Simulation summary

TiCu2Ga (space group Fm-3m, cubic) by r2SCAN+D3(BJ)-ATM => E_form -0.3 eV/atom
Ni2CuAl2 (space group P3m1, trigonal) by r2SCAN => E_form -0.3 eV/atom
LiLuS2 (space group I41/amd, tetragonal) by r2SCAN => E_form -2.1 eV/atom
orthorhombic copper germanium selenide by r2SCAN => E_form -0.3 eV/atom [experiment: formation enthalpy = -173.9 kJ/mol (298 K, EMF)]
Mo8CP3 (space group P422, tetragonal) by HSE06 => E_form -0.2 eV/atom
ZnCuMo2O8 (space group P-1, triclinic) by PBEsol => E_form -1.7 eV/atom
InAlSe2 (space group Pnma) by r2SCAN+rVV10 => E_form -0.7 eV/atom
SrCaAuN (space group Cmcm, orthorhombic) by rMS-RPBEl (remark: doubtful: it includes the strain energy of another functional's geometry) => E_form -0.6 eV/atom
zincblende mercury selenide by MS-B86bl => E_form -0.2 eV/atom [experiment: formation enthalpy = -58.6 kJ/mol (sphalerite)]
NiNb2S6 (space group C2/m, monoclinic) by rVV10 => E_form -0.9 eV/atom
YCo5 (space group P6/mmm, hexagonal) by PBEsol => E_form -0.1 eV/atom
Ge10SnSi3C2 (space group Cm) by PET-MAD-S 1.6 (machine-learned potential) => E_form 0.3 eV/atom
hafnium germanate (space group P-421m, tetragonal) by LDA (remark: doubtful: it includes the strain energy of another functional's geometry) => E_form -2.8 eV/atom
Ta2SnSe4 (space group Imm2) by r2SCAN => E_form -0.8 eV/atom
Ag3AsS3 (space group R3c) by PBEsol => E_form -0.1 eV/atom [experiment: formation enthalpy = -121.4 kJ/mol (powder, 298 K, EMF with solid electrolyte)]
RhClI2 (space group C2/m, monoclinic) by MS0 (remark: doubtful: it includes the strain energy of another functional's geometry) => E_form -0.6 eV/atom
Mg4Au6InHg (space group P2/m, monoclinic) by rev-vdW-DF2 (remark: doubtful: it includes the strain energy of another functional's geometry) => E_form -0.4 eV/atom
Hf5MoRu4 (space group P4/mmm, tetragonal) by vdW-DF-C09 (remark: doubtful: it includes the strain energy of another functional's geometry) => E_form -0.6 eV/atom
W6Ni7 (space group R-3m, rhombohedral) by PBEsol => E_form 0.0 eV/atom
CaPdGe (space group P21/c, monoclinic) by r2SCAN => E_form -0.8 eV/atom
Ca8Zn3CdSi4 (space group Pm-3m, cubic) by MS-PBEl (remark: doubtful: it includes the strain energy of another functional's geometry) => E_form -0.3 eV/atom
AuAlSeS (space group Cm, monoclinic) by PBEsol => E_form -0.6 eV/atom
Rh2Pt5 (space group C2/m, monoclinic) by vdW-DF3-opt2 (remark: doubtful: it includes the strain energy of another functional's geometry) => E_form 0.0 eV/atom
PdAgZn2 (space group P4/mmm) by PBEsol => E_form -0.3 eV/atom
TiPt2Cu (space group I4/mmm, tetragonal) by PET-OMat-S (machine-learned potential) => E_form -0.8 eV/atom
CaLa2Pd2 (space group P4/mbm, tetragonal) by WC (remark: doubtful: it includes the strain energy of another functional's geometry) => E_form -0.6 eV/atom
Ti5Co7 (space group P-3m1, trigonal) by PBEsol => E_form -0.4 eV/atom
Ag4Sn (space group I4/m, tetragonal) by rev-vdW-DF2 (remark: doubtful: it includes the strain energy of another functional's geometry) => E_form 0.0 eV/atom
delta-FeAl3Si2 (space group Pbcn, orthorhombic) by rMS-RPBEl => E_form -0.2 eV/atom
V2Mo2S4TeSe3 (space group Pm, monoclinic) by r2SCAN+D3(BJ) (remark: doubtful: it includes the strain energy of another functional's geometry) => E_form -0.9 eV/atom
SrNiSi (space group P213) by r2SCAN => E_form -0.6 eV/atom
zinc silicate (space group I-42m, tetragonal) by HSE06 => E_form -2.2 eV/atom [experiment: Zn2SiO4 (R-3): formation enthalpy = -1643.1 kJ/mol (298 K)]